{"compound": "Pb2FeTaO6", "space_group": "P4/mmm", "method": "SevenNet-l3i5 (machine-learned potential)", "remark": "not the ground state", "average volume per atom [Å^3/atom]": 13.2}
{"compound": "PbZr3C", "space_group": "Cmcm", "method": "DFT-r2SCAN", "average volume per atom [Å^3/atom]": 19.6}
{"compound": "ordered Rb1.5K0.5CaPb", "space_group": "Pm", "system": "biaxially strained by +0.5% in the (100) plane", "method": "MS0", "average volume per atom [Å^3/atom]": 53.5}
{"compound": "ε1-Cu3Ge", "system": "biaxially strained by +1% in the (001) plane", "method": "DFT-PBEsol", "average volume per atom [Å^3/atom]": 12.4}
{"compound": "Bi2Ge3O9", "space_group": "P63/m", "system": "biaxially strained by +1.5% in the (0001) plane", "lab value": "unstrained Bi2Ge3O9 (P63/m): volume = 14.86 Å³/atom (diffraction)", "method": "DFT-PBEsol", "average volume per atom [Å^3/atom]": 15.1}
{"compound": "SnIrCoMg", "space_group": "F-43m", "system": "biaxially strained by -1.5% in the (110) plane", "method": "MACE-MPA-0 (machine-learned potential)", "average volume per atom [Å^3/atom]": 15.1}
{"compound": "Sn2InAu4Sb", "space_group": "Pmm2", "method": "PET-OMat-S (machine-learned potential)", "average volume per atom [Å^3/atom]": 22.7}
{"compound": "Bi2CuFeO6", "space_group": "R3", "method": "PET-OMat-S (machine-learned potential)", "remark": "not the ground state", "average volume per atom [Å^3/atom]": 12.5}
{"compound": "Sn5S3SeTe", "space_group": "R3m", "method": "SevenNet-l3i5 (machine-learned potential)", "average volume per atom [Å^3/atom]": 27.4}
{"compound": "ordered NbCoGe0.5Si0.5", "space_group": "Pmc21", "system": "under 16 GPa pressure", "method": "PET-OMat-S (machine-learned potential)", "average volume per atom [Å^3/atom]": 13.0}
{"compound": "TiMo2Al2", "space_group": "P4/mbm", "system": "-1.2% biaxial strain in the (110) plane", "method": "DFT-r2SCAN", "average volume per atom [Å^3/atom]": 15.2}
{"compound": "CsKNb2O6", "space_group": "Amm2", "method": "MS0", "average volume per atom [Å^3/atom]": 14.9}
{"compound": "In4Y", "space_group": "P21/m", "method": "PET-OMat-S (machine-learned potential)", "average volume per atom [Å^3/atom]": 25.7}
{"compound": "Al5W", "space_group": "R32", "system": "biaxially strained by +2% in the (10-10) plane", "method": "DFT-HSE06", "average volume per atom [Å^3/atom]": 15.6}
{"compound": "Y3PdMg2", "space_group": "P4/mmm", "method": "PET-OMat-S (machine-learned potential)", "average volume per atom [Å^3/atom]": 25.3}
{"compound": "L12 FePt3", "space_group": "Pm-3m", "system": "+1.6% uniaxial strain along [111]", "lab value": "unstrained FePt3 (Pm-3m): volume = 14.42 Å³/atom (diffraction)", "method": "MACE-MPA-0 (machine-learned potential)", "remark": "not the ground state", "average volume per atom [Å^3/atom]": 15.1}
{"compound": "Nb3HfO8", "space_group": "Pmmm", "system": "+1% uniaxial strain along [100]", "method": "DFT-PBEsol", "average volume per atom [Å^3/atom]": 11.9}
{"compound": "Fe6CN2", "space_group": "P-31m", "system": "under 20 GPa pressure", "method": "SevenNet-0 (machine-learned potential)", "average volume per atom [Å^3/atom]": 8.6}
{"compound": "G-phase Al12Mn", "system": "uniaxially strained by -0.75% along [111]", "method": "DFT-r2SCAN", "average volume per atom [Å^3/atom]": 15.6}
{"compound": "Pb3Mg2S3Se2", "space_group": "Imm2", "system": "biaxially strained by -1% in the (001) plane", "method": "DFT-r2SCAN", "average volume per atom [Å^3/atom]": 24.1}
{"compound": "Pd2Ti", "space_group": "I4/mmm", "system": "uniaxially strained by +1.5% along [100]", "method": "MACE-MPA-0 (machine-learned potential)", "average volume per atom [Å^3/atom]": 15.6}
{"compound": "Mo5Nb3", "space_group": "P4/mmm", "method": "r²SCAN+SOC", "average volume per atom [Å^3/atom]": 16.4}
{"compound": "PuNaKCl6", "space_group": "Cm", "system": "biaxially strained by +3% in the (001) plane", "method": "MACE-MPA-0 (machine-learned potential)", "average volume per atom [Å^3/atom]": 35.3}
{"compound": "NiZr2AsP", "space_group": "P63/mmc", "method": "DFT-PBEsol", "average volume per atom [Å^3/atom]": 16.3}
{"compound": "ordered In0.8Ga0.2As0.8Sb0.2", "space_group": "R3m", "method": "DFT-PBEsol", "average volume per atom [Å^3/atom]": 28.3}
{"compound": "GaAl7Sb2As6", "space_group": "Pm", "method": "PET-OMAD-S (machine-learned potential)", "average volume per atom [Å^3/atom]": 24.3}
{"compound": "Zr3SiO8", "space_group": "I-42m", "method": "DFT-HSE06", "average volume per atom [Å^3/atom]": 10.6}
{"compound": "cubic BN", "lab value": "volume = 5.91 Å³/atom (diffraction)", "method": "PET-MAD-S 1.6 (machine-learned potential)", "average volume per atom [Å^3/atom]": 5.9}
{"compound": "AlWO4", "space_group": "Cmmm", "system": "uniaxially strained by -1.5% along [010]", "lab value": "unstrained AlWO4 (C2/m): volume = 9.78 Å³/atom (diffraction)", "method": "DFT-r2SCAN", "average volume per atom [Å^3/atom]": 9.8}
{"compound": "Ni3IrNb3Si5", "space_group": "R3m", "method": "MACE-MPA-0 (machine-learned potential)", "average volume per atom [Å^3/atom]": 15.5}
{"compound": "Pb3Ir4FeLa2", "space_group": "P-4m2", "method": "PET-OMat-S (machine-learned potential)", "average volume per atom [Å^3/atom]": 22.4}
{"compound": "RhLuH6", "space_group": "R-3m", "method": "DFT-PBEsol", "average volume per atom [Å^3/atom]": 7.6}